Computed values

Compound & Space group & Case & Functional & Volume [Å³/atom] & measured \\
\hline
CuMg2 & Fm-3m & - & WC & 20.0 & CuMg2 (Fddd): volume 18.22 Å³/atom (diffraction) \\
SnNi4Sb & P4mm & - & DFT-HSE06 & 14.2 & - \\
Mg8S3Se4Te & P4/mmm & - & PET-OMat-S (machine-learned potential) & 20.6 & - \\
zircon-type VScO4 & - & - & DFT-PBEsol & 11.7 & volume 11.79 Å³/atom (296 K, diffraction) \\
WScLaO6 & P312 & - & PET-OMat-S (machine-learned potential) & 14.3 & - \\
CSe2 & P4_2/mnm & - & r²SCAN+D3(BJ) & 30.7 & - \\
CuNCO & Cm & uniaxially strained by +1.2% along [010] & PET-MAD-S 1.6 (machine-learned potential) & 13.3 & - \\
Si2H8N2 & P21/c & at 2 GPa & DFT (LDA) & 8.2 & - \\
Cu2MnAlO4 & P-3m1 & - & DFT-r2SCAN & 10.6 & - \\
Ga4Ni5Mn & P4/mmm & at p = 20 GPa & SevenNet-0 (machine-learned potential) & 11.2 & - \\
LaAsO3 & R3m & - & DFT-PBEsol & 19.9 & - \\
Pt2PdFe9 & P4/mmm & -1.5% uniaxial strain along [001] & EAM (force field) & 12.2 & - \\
UNa4O5 & I4/m & uniaxially strained by +0.75% along [001] & PET-OMat-S (machine-learned potential) & 13.7 & - \\
In2Ni3Se2 & R-3m & uniaxially strained by -0.5% along [1-100] & PET-OMAD-S (machine-learned potential) & 16.6 & - \\
SnAlCa6O2 & Fm-3m & +1.5% isotropic strain within the (001) plane & DFT-r2SCAN & 22.8 & - \\
Sn4Cd3S3Se4 & R3m & - & DFT-r2SCAN & 24.3 & - \\
β-PbO & Pbcm & - & rev-vdW-DF2 & 19.7 & volume 19.08 Å³/atom (diffraction) \\
Tl2Ti6O & Fm-3m & - & MS-B86bl & 16.4 & - \\
Cd6S5Te & R3 & at p = 4.5 GPa & PET-MAD-S 1.6+D3(BJ) (machine-learned potential) & 24.6 & - \\
Al2Ir & Fm-3m & - & r²SCAN-L & 16.8 & - \\
InNi4Cu & P-6m2 & - & DFT-PBEsol & 12.2 & - \\
LaY2Co4Ga2 & C2/m & +2.25% uniaxial strain along [001] & PET-OMat-S (machine-learned potential) & 18.4 & - \\
Ni3RuGeSi3 & R3 & - & MACE-MPA-0 (machine-learned potential) & 12.1 & - \\
rhombohedral boron subnitride B13N2 & - & - & DFT-r2SCAN & 7.2 & volume 7.00 Å³/atom (297 K, diffraction) \\
Hg3MgS4 & R3m & +1.5% isotropic strain within the (11-20) plane & DFT (LDA) & 24.4 & - \\
MoHfCN & P3m1 & - & MACE-MPA-0 (machine-learned potential) & 11.6 & - \\
TiTa2Nb4 & C2/m & - & DFT-PBEsol & 17.4 & - \\
AlY4Sb5 & I4/m & - & DFT-PBEsol & 27.8 & - \\
C20H16Br2 & P-1 & at p = 4.5 GPa & HSE06+D3 & 8.6 & C20H16Br2 (P-1) at ambient pressure: volume 10.60 Å³/atom (133 K, diffraction) \\
Al7Ni2Mn2 & C2/m & - & PET-OMat-S (machine-learned potential) & 13.7 & - \\
Cu3AlTi & R3m & ordering with R3m symmetry, 50% of pairs unlike & DFT-PBEsol & 13.3 & - \\
Al4CaBaSe4Te4 & C222 & - & DFT-PBEsol & 29.6 & - \\